First-principles data

Compound	Symmetry	Theory	Average volume per atom [A^3/atom]	experimental value
hexagonal Gd2O2S	-	PBEsol	16.7	volume 17.15 Å³/atom (293 K, diffraction)
Cd6Au	R-3	HSE06	21.2	-